According to vdW-DF2, Ba2BiTaO6 [Pmm2] has a calculated minimum vertical band gap of 2.246 eV. When Ba2BiTaO6 (R-3) is measured, the band gap is 3.2 eV (film, 40 nm, optical absorption).
At the HSE level, Cs2SiF6 [Fm-3m, cubic] (uniaxial strain ∥ [111]: +2%) shows a calculated minimum vertical band gap of 9.378 eV.
At the HSE level, rock-salt BaS [Fm-3m] shows a calculated band gap of 3.2 eV. Measurements on it find a band gap of 3.8 eV (rock salt, indirect).
According to GGA-PBE, TiCuAl2 [R3m] (remark: doubtful) has a mean Fermi velocity ⟨vF⟩ of 3.116 10⁵ m/s.